First-principles data

We ran PET-OMAD-S (machine-learned potential) on WC-type ZrTe and found that its enthalpy of formation is -0.99 eV atom⁻¹. We ran r²SCAN+rVV10 on NaLi2Sc3N3Cl3 (Cm) (-1.2% biaxial strain in the (010) plane) and found that its calculated minimum direct energy gap is 3.944 eV. We ran PET-OMat-S (machine-learned potential) on TiAg (P-6m2) (at 7.5 GPa) and found that its average volume per atom is 16.2 A^3/atom. Measurements on TiAg (P4/mmm) at ambient pressure find a volume of 17.17 Å³/atom (diffraction). When La2ScAlO6 (P4/mmm) (at 5 GPa) is calculated with PET-MAD-S 1.6 (machine-learned potential) (remark: without LO-TO splitting), the highest Γ-point phonon frequency is 765 cm⁻¹. When YGa3O6 (R3) (-1% biaxial strain in the (0001) plane) is calculated with MACE-MPA-0 (machine-learned potential), the strain energy is 2.535 meV/atom and the mean in-plane normal stress in the tension-positive convention is -3.712 GPa. When Cr5FeSe3Te3 (P3m1) (-1% biaxial strain in the (0001) plane) is calculated with DFT-r2SCAN, the near-Fermi-level density of states (DOS, window half-width ≈ 0.4 eV) is 0.603 states/eV per atom, the spin polarization near EF is 8.39 % and the maximum spin magnetic moment on a single atom is 3.793 μB. We ran DFT-PBEsol on Zr2NbC (P6_3/mmc) (on the lattice of Zr2VC) and found that its average distance from each atom to its closest neighbor is 2.429 angstrom and its mean Nb-site bond distance (CN = 12) is 3.074 angstrom. When MgCd2ZnTe4 (Cm) is calculated with DFT (LDA), the me* is 0.09 m_e. We ran PET-OMat-S (machine-learned potential) on GaB4P5 (Cm) and found that its ΘD (elastic) is 786.7 K. When HfGeTi2O8 (P2) (+2.4% biaxial strain in the (001) plane) is calculated with DFT-PBEsol, the strain energy is 11.74 meV/atom and the mean in-plane normal stress in the tension-positive convention is 6.708 GPa. We ran DFT-PBEsol on In5P3As2 (R3m) (+1.5% uniaxial strain along [0001]) and found that its a-axis length is 4.202 angstrom, its unit-cell edge length c is 52.42 angstrom, its D_calc is 5.075 g/cm^3, its average distance from each atom to its closest neighbor is 2.580 angstrom, its shortest P–neighbor distance in the first coordination shell is 2.564 angstrom and its longest P–X distance (X = first-shell neighbor) is 2.571 angstrom. We ran DFT-PBEsol on NbTaSi2 (Pmm2) and found that its near-Fermi-level density of states (DOS, window half-width ≈ 0.2 eV) is 0.378 states/eV per atom and its average Fermi velocity is 6.389 10⁵ m/s. We ran DFT-PBE on VW2MoS8 (P3m1) and found that its near-Fermi-level density of states (DOS, window half-width ≈ 0.4 eV) is 0.151 states/eV per atom, its spin polarization near EF is -21.77 % and its maximum spin magnetic moment on a single atom is 0.866 μB. When 2H-CrSe2 (-1% biaxial strain in the (0001) plane) is calculated with rev-vdW-DF2 (remark: without LO-TO splitting), the highest Γ-point phonon frequency is 397 cm⁻¹. We ran PET-OMat-S (machine-learned potential) on LiPtF6 (R-3) (+0.75% biaxial strain in the (0001) plane) and found that its average volume per atom is 13.4 A^3/atom. When GdScTe2 (R-3m) (+0.8% uniaxial strain along [1-100]) is calculated with DFT-r2SCAN (remark: doubtful), the near-Fermi-level density of states (DOS, window half-width ≈ 0.2 eV) is 0.664 states/eV per atom and the spin polarization near EF is -15.06 %.